First-principles data

Calculations on intermetallic RuZn3 in Pmmm, orthorhombic with TM (remark: doubtful: the cell isn't fully relaxed) yield a V/N of 13.5 Å³/atom. When RuZn3 (I4/mmm) is measured, the volume is 13.80 Å³/atom (293 K, diffraction).
Calculations on intermetallic MgLuAu2Zn2 in P-3m1, trigonal with DFT-LDA yield a V/N of 17.4 Å³/atom.
With DFT-LDA, we obtain for the magnesium scandium oxide MgSc3O in Pm-3m, cubic a V/N of 17.0 Å³/atom.
Calculations on Re2MoS4SeTe in Cm with rVV10 yield a V/N of 20.2 Å³/atom.
Calculations on the rubidium potassium indium bromide Rb2KInBr4 in P2/m, monoclinic (+1% uniaxial strain along [001]) with WC yield a V/N of 37.9 Å³/atom.
Calculations on the niobium molybdenum silicide NbMo2Si6 in C222, orthorhombic (+1% biaxial strain in the (001) plane) with HSE yield a V/N of 13.8 Å³/atom.
Calculations on AsGa2N in Cm, monoclinic with HSE yield a V/N of 16.2 Å³/atom.
With PET-OMAD-S (machine-learned potential), we obtain for the copper aluminum telluride CuAlTe2 in R3m, rhombohedral (+3% uniaxial strain along [1-100]) a V/N of 27.3 Å³/atom.
With GGA-PBEsol, we obtain for CFN2Y in Cmcm, orthorhombic a V/N of 11.5 Å³/atom.
Calculations on intermetallic Ni2AuAl in P4/mmm, tetragonal with r²SCAN yield a V/N of 12.7 Å³/atom.
With HSE, we obtain for Ba2ZnCuAl6 in R-3m a V/N of 23.5 Å³/atom.
With r2SCAN+D3(BJ)-ATM, we obtain for Cu2GeSSeTe2Zn in Cm, monoclinic a V/N of 23.2 Å³/atom.